Calculated properties

Formula; Symmetry; System; experimental value; Method; Remark; Result
trigonal BaMg2P2; P-3m1; -; -; PET-OMAD-S (machine-learned potential); -; V/N 24.6 Å³ per atom
tetragonal ordered Cd0.5Zn0.5Te; P-4m2; -; -; PET-OMAD-S (machine-learned potential); without LO-TO splitting; highest Γ-point phonon frequency 174 cm-1
alpha-Zr2N2S; -; +1% isotropic strain within the (0001) plane; -; PBE; -; effective mass of electrons 0.44 m_e
LaS; P63/mmc; -; -; r²SCAN; -; mean Fermi velocity ⟨vF⟩ 3.873 10⁵ m/s
TiNbGe; P3m1; -; -; r²SCAN; -; enthalpy of formation -0.07 eV atom⁻¹
cubic ordered ZnSe0.25S0.75; P-43m; -; -; AM05; -; ZnSe–ZnS mixing energy (F-43m endmembers as reference) 8.475 meV per atom
argutite (GeO2); -; 1.5 GPa; "GeO2 (P42/mnm) at ambient pressure: C33 = 599.4 GPa (single crystal, ultrasonics), C44 = 161.5 GPa (single crystal, ultrasonics); GeO2 (rutile structure, P42/mnm) at ambient pressure: C13 = 187.4 GPa (298 K); GeO2 (rutile, P42/mnm) at ambient pressure: longitudinal speed of sound = 8.56 km/s (293 K, Hill average of single-crystal elastic constants, ultrasonic pulse), transverse speed of sound = 4.902 km/s (293 K, Hill average of single-crystal elastic constants, ultrasonic pulse); GeO2 (tetragonal, P42/mnm) at ambient pressure: Poisson's ratio = 0.26 (isotropic average)"; PBEsol; -; "C13 172.8 GPa; C33 542.8 GPa; C44 143.5 GPa; polycrystalline Poisson's ratio ν (Hill average) 0.265; longitudinal sound velocity vl (polycrystalline) 8.182 km/s; transverse wave speed cT in a polycrystalline solid 4.628 km/s"
half-Heusler LiInSi; -; -; -; LDA; -; V/N 19.2 Å³ per atom
B3 BeS; -; +1.5% axial strain in the [111] direction; -; PBE; -; V/N 14.7 Å³ per atom
cubic Li2AuGe; F-43m; -; -; PBEsol; -; "DOS within ~0.2 eV of EF 0.256 states/eV per atom; mean Fermi velocity ⟨vF⟩ 9.759 10⁵ m/s; VRH shear modulus G 35.81 GPa; E_VRH 92.17 GPa; C11 90.33 GPa; C12 62.90 GPa"
Na2LiRh3O6; C2/m; -; -; PBEsol; -; enthalpy of formation -1.23 eV atom⁻¹
rhombohedral ordered Ga0.5Al0.5N; R3m; -0.8% isotropic strain within the (0001) plane; -; PBEsol; -; "direction-averaged hole mass mh (harmonic mean) 0.495 m_e; VRH shear modulus G 111.5 GPa; E_VRH 283.3 GPa; C11 396.1 GPa; C12 132.5 GPa"
rock-salt CaSe; Fm-3m; +1.5% axial strain in the [001] direction; unstrained CaSe (NaCl type, Fm-3m): bulk modulus = 49 GPa (mean cation polyhedral modulus, equals crystal's by symmetry); PBEsol; -; compression modulus 50 GPa
2H-SiC; P6_3mc; +1% isotropic strain within the (0001) plane; unstrained SiC (2H, P63mc): band gap = 3.33 eV; GW (G₀W₀@PBE); -; calculated Eg 3.24 eV
B2 CaTl; -; -; -; PET-OMAD-S (machine-learned potential); -; "VRH shear modulus G 15.76 GPa; E_VRH 41.04 GPa; C11 42.74 GPa; C12 30.58 GPa; C44 29.17 GPa; polycrystalline Poisson's ratio ν (Hill average) 0.302"
cubic SrSe; Fm-3m; cell parameters taken from CaSe; unstrained SrSe (NaCl type, Fm-3m): smallest direct gap = 4.47 eV (single crystal, 2 K, direct gap at X point); HSE06@PBE; -; calculated smallest valence-to-conduction band gap at the same k-point 3.297 eV
Pt; Fm-3m; -; -; rSCAN; doubtful: the average over energy may be far from the value at the Fermi level itself, and can even change the other way; DOS within ~0.4 eV of EF 1.468 states/eV per atom
LaPd2Ge2; I4/mmm; -; -; PBEsol; -; enthalpy of formation -0.89 eV atom⁻¹
cubic BAs; -; +1.5% isotropic strain within the (001) plane; -; PBE; -; "E_strained − E_unstrained 5.639 meV per atom; average of the two in-plane principal stresses (tension taken as positive) 4.193 GPa"
TaMoN2; P-6m2; -; -; PBEsol; -; "C33 841.7 GPa; C44 291.2 GPa; polycrystalline Poisson's ratio ν (Hill average) 0.230; longitudinal sound velocity vl (polycrystalline) 7.423 km/s; transverse wave speed cT in a polycrystalline solid 4.394 km/s; Debye characteristic temperature from elastic data 668.4 K"
tetragonal TiNbTaAl5; P4/mmm; -; -; PBE; doubtful; DOS within ~0.2 eV of EF 0.356 states/eV per atom
cubic Lu3InP; Pm-3m; -; -; PET-OMAD-S (machine-learned potential); -; enthalpy of formation -0.64 eV atom⁻¹
GaAl2NSb2; Cm; -; -; PBEsol; -; compression modulus 74 GPa
tetragonal AlB2N3; I-4m2; -; -; PBE; -; Debye characteristic temperature from elastic data 1368 K
Au; Fm-3m; -1.5% biaxial strain in the (110) plane; unstrained Au (Fm-3m): plasma energy = 9.02 eV (Drude fit to measurements, epsilon infinity taken as 1); BLYP; -; "DOS within ~0.2 eV of EF 0.295 states/eV per atom; mean Fermi velocity ⟨vF⟩ 13.67 10⁵ m/s; intraband plasma frequency ωp (isotropic average) 8.626 eV; ρ0λ averaged over transport directions 9.123 10⁻¹⁶ Ω m²; average of the two in-plane principal stresses (tension taken as positive) -0.437 GPa"
LuAuGe; P63mc; -; -; PBEsol; -; enthalpy of formation -0.81 eV atom⁻¹
CdTe; -; -2% axial strain in the [111] direction; unstrained CdTe (F-43m): volume = 34.01 Å³/atom (diffraction); revTPSS; -; V/N 35.0 Å³ per atom
fluorite-type SrCl2; Fm-3m; -; band gap = 7.5 eV; GW (G₀W₀@PBEsol); -; calculated smallest valence-to-conduction band gap at the same k-point 7.976 eV
rhombohedral CsO3Cl; R3m; cell parameters taken from RbO3Cl; -; MS2; -; direction-averaged hole mass mh (harmonic mean) 1.967 m_e
zinc-blende AlP; F-43m; 2 GPa; -; GFN1-xTB (tight binding); -; V/N 20.9 Å³ per atom
TiIrNiAl; P4mm; -; -; PBEsol; -; minimum optical phonon frequency ω_min at the Γ point (imaginary modes negative) 121.4 cm-1
delafossite InCuO2; R-3m; -; -; HSE06; -; calculated Eg 1.70 eV